Crystal & Space group & Case & Method & Remark & Workfunction [eV] & observed \\
\hline
YInN2 & P4/nmm & (100) surface, 5.2 Å film & DFT (PBE) & - & 3.8 & - \\
(10-11)-oriented Co$_{2}$Ni$_{2}$Cu surface & R-3m & film thickness 4.2 Å & r2SCAN+rVV10 & - & 4.6 & - \\
Si2CGe & P-4m2 & (100) surface, 5.2 Å film & DFT (PBE) & - & 4.7 & - \\
(11-20)-oriented InBNSb surface & R3m & film thickness 5.4 Å & r2SCAN meta-GGA & - & 4.6 & - \\
(100)-oriented Ni$_{3}$Fe surface & I4/mmm & film thickness 7.0 Å & DFT (PBEsol) & - & 4.8 & - \\
SrSbSe2F & P4/nmm & sheet, 2 layers & PBE+D3(BJ) & - & 4.8 & - \\
(11-20)-oriented AgAl surface & R-3m & film thickness 7.3 Å & optB88-vdW & - & 4.6 & - \\
(110)-oriented HfPdAl surface & F-43m & film thickness 6.5 Å & DFT-LDA & - & 4.2 & - \\
(010)-oriented FeNiB$_{2}$ surface & Amm2 & film thickness 8.4 Å & BLYP & doubtful & 4.2 & - \\
(001)-oriented B20 manganese monosilicide surface & - & film thickness 11.2 Å & DFT-LDA & - & 4.6 & - \\
ordered W$_{0.5}$Mo$_{0.5}$Te$_{2}$ & Pmn2$_{1}$ & two-dimensional (2D) nanosheet, N = 2 layers & PBE+D3(BJ) & - & 4.4 & - \\
rhombohedral graphite (C) & R-3m & sheet, 3 layers & MS2 & doubtful & 4.1 & C (graphene monolayer, P63/mmc): work function 4.4 eV (monolayer, UPS) \\
Sr$_{2}$CuO$_{2}$I$_{2}$ & - & La at the Sr position in a sheet, 25% La substitution & PBE+D3(BJ) & - & 4.4 & - \\
HfNiSi2 & Pmn21 & (100) surface, 5.8 Å film & DFT (PBEsol) & - & 4.2 & - \\
(001)-oriented orthorhombic nickel germanide surface & Pnma & film thickness 11.5 Å & DFT (PBE) & - & 4.4 & - \\
TiVSi2 & Immm & (100) surface, 3.4 Å film & DFT (PBE) & - & 3.7 & - \\
titanium monosilicide (TiSi) & Cmmm & (010) surface, film thickness 12.3 Å & DFT-LDA & - & 3.9 & - \\
1T-PtSSe & - & two-dimensional (2D) nanosheet, N = 3 layers & PBE+D3(BJ) & doubtful & 4.3 & - \\
(11-20)-oriented Mg$_{2}$Sb$_{3}$ surface & P-3m1 & film thickness 7.2 Å & DFT (PBE) & - & 4.5 & - \\
(11-20)-oriented HfTiTaN$_{3}$ surface & P3m1 & film thickness 7.7 Å & r2SCAN meta-GGA & - & 3.5 & - \\
Cu3Ga & P63/mmc & (0001) surface, 8.5 Å film & r2SCAN meta-GGA & - & 4.8 & - \\
(100)-oriented TiW surface & Cmmm & film thickness 11.0 Å & DFT (PBE) & - & 3.7 & - \\
(0001)-oriented ReFe$_{3}$ surface & P6$_{3}$/mmc & film thickness 4.0 Å & DFT (PBEsol) & - & 4.9 & - \\
(001)-oriented WMo$_{2}$Si$_{6}$ surface & Immm & film thickness 9.6 Å & RPBE & - & 4.7 & - \\
(001)-oriented tetragonal tungsten disilicide surface & I4/mmm & film thickness 7.8 Å & DFT (PBEsol) & - & 4.5 & WSi2 (I4/mmm): work function 4.62 eV \\
(110)-oriented IrNiSi$_{2}$ surface & Pmc2$_{1}$ & film thickness 8.7 Å & PW91 & - & 4.6 & - \\
silicon carbide (SiC) & P6$_{3}$/mmc & (11-20) surface, film thickness 7.1 Å & DFT (PBEsol) & - & 5.4 & SiC (phase not stated): work function 3.5 eV (effective Richardson value, thermionic emission) \\
palladium(II) selenide (PdSe) & P6$_{3}$/mmc & (11-20) surface, film thickness 3.9 Å & DFT (PBE) & - & 4.7 & - \\
(100)-oriented SrSnP surface & P4/nmm & film thickness 8.6 Å & DFT (PBEsol) & - & 3.4 & - \\
HfTiN2 & Pmmn & (001) surface, 18.7 Å film & DFT (PBE) & - & 3.6 & - \\
WSSe & - & Bi at the Se position in a sheet, 25% Bi substitution & DFT (PBEsol) & doubtful & 4.5 & - \\
titanium disulfide (TiS$_{2}$) & P-3m1 & two-dimensional (2D) nanosheet, N = 5 layers & optB88-vdW & - & 5.9 & - \\